When a freestanding sheet of PtPdSe2S2 (εxx = +1.5%, other strain components zero, x ∥ shortest lattice vector) is calculated with HSE06@PBE, the calculated minimum direct energy gap is 2.320 eV.
When Ba2OS (space group R-3m) ((0001)-plane biaxial strain: +1%) is calculated with HSE06@PBE, the calculated electronic band gap is 3.10 eV.
We ran PBEsol on Li2Sr6SbAsO12 (space group R-3) (-1.6% biaxial strain in the (11-20) plane) and found that its electron band mass is 0.44 m_e.
When SrCo2As2 (space group I4/mmm) is calculated with PBEsol, the volume is 17.6 Å3/atom.
We ran PBE on WVO4 (space group Cmmm) (+1.2% uniaxial strain along [100]) and found that its net magnetization is 0.35 μB/atom.
When Li2CdZnF6 (space group R3) (+0.8% uniaxial strain along [11-20]) is calculated with PBEsol, the E_strain is 0.089 meV atom⁻¹ and the applied uniaxial stress (σ > 0 for tension) is 0.620 GPa.
We ran SevenNet-l3i5 (machine-learned potential) on W3CrB8 (space group P3m1) and found that its elastic stiffness coefficient c44 is 112.4 GPa.
When L12 Fe3Pd (space group Pm-3m) is calculated with PET-OMat-S (machine-learned potential) (remark: without LO-TO splitting), the highest phonon wavenumber at q = 0 (without LO–TO splitting) is 271 cm^-1.
We ran MEAM (force field) on PdNi (space group R-3m) ((0001)-plane biaxial strain: -0.75%) and found that its E_strain is 1.656 meV atom⁻¹ and its average in-plane stress (tensile positive) is -2.734 GPa.
We ran PBEsol on TaWAs2 (space group Pmm2) and found that its lowest zone-center optical phonon frequency (negative if imaginary) is 74.80 cm^-1.
When BaSb2 (space group P21/m) is calculated with SCAN (remark: doubtful: it includes the strain energy of another functional's geometry), the E_form is -0.80 eV atom⁻¹.
When ordered Sn0.25Si0.75O2 (space group P3m1) is calculated with PBE (remark: doubtful: it includes the strain energy of another functional's geometry), the E_form is -2.25 eV atom⁻¹.
When ordered GeS0.5Se0.25Te0.25 (space group Pm) is calculated with rev-vdW-DF2, the minimum first-shell distance around Te is 2.789 Å and the longest Te bond length in the first coordination shell is 3.290 Å.
We ran r2SCAN on BiOBr (space group Pnma) and found that its volume is 22.4 Å3/atom. Measurements on BiOBr (P4/nmm) find a volume of 20.64 Å³/atom (diffraction).
We ran HSE06 on CsLaCl4 (space group R-3m) (at 1.5 GPa) and found that its calculated minimum direct energy gap is 6.231 eV.
We ran PBEsol on TaNbN (space group Cm) ((001)-plane biaxial strain: +3%) and found that its calculated electronic band gap is 0.00 eV.
We ran LAK on InAlO3 (space group R3c) and found that its E_form is -2.60 eV atom⁻¹.
We ran GW (G0W0@PBE) on vacancy-ordered double perovskite Rb2SnBr6 (space group Fm-3m) and found that its calculated electronic band gap is 3.29 eV.
We ran HSE06@PBE on zeta-Nb2O5 and found that its calculated electronic band gap is 4.47 eV. Experimentally, Nb2O5 (amorphous) has a band gap of 3.4 eV.
We ran PBEsol on Ta2NbC3 (space group P3m1) (on the lattice of Ta2NbN3) and found that its density of states within about 0.4 eV of the Fermi energy is 0.667 states/eV per atom.
When ordered Ga1.5Al0.5NAs (space group Cmm2) ((001)-plane biaxial strain: +1%) is calculated with PBE, the density of states within about 0.2 eV of the Fermi energy is 0.107 states/eV per atom.
We ran PBE on a freestanding sheet of ordered ZrSe1.5S1.5 (remark: doubtful) and found that its ionization energy is 5.12 eV.
When YIn3N4 (space group R-3m) is calculated with PBEsol (remark: without LO-TO splitting), the highest phonon wavenumber at q = 0 (without LO–TO splitting) is 569 cm^-1.
When ordered GeTe0.75Se0.25 (space group R3m) is calculated with r2SCAN, the elastic stiffness coefficient c33 is 29.30 GPa, the elastic stiffness coefficient c44 is 28.65 GPa, the VRH Poisson's ratio is 0.217, the polycrystalline longitudinal sound velocity is 3.289 km s⁻¹, the transverse elastic wave velocity in the polycrystal is 1.977 km s⁻¹ and the ΘD (elastic) is 216.6 K.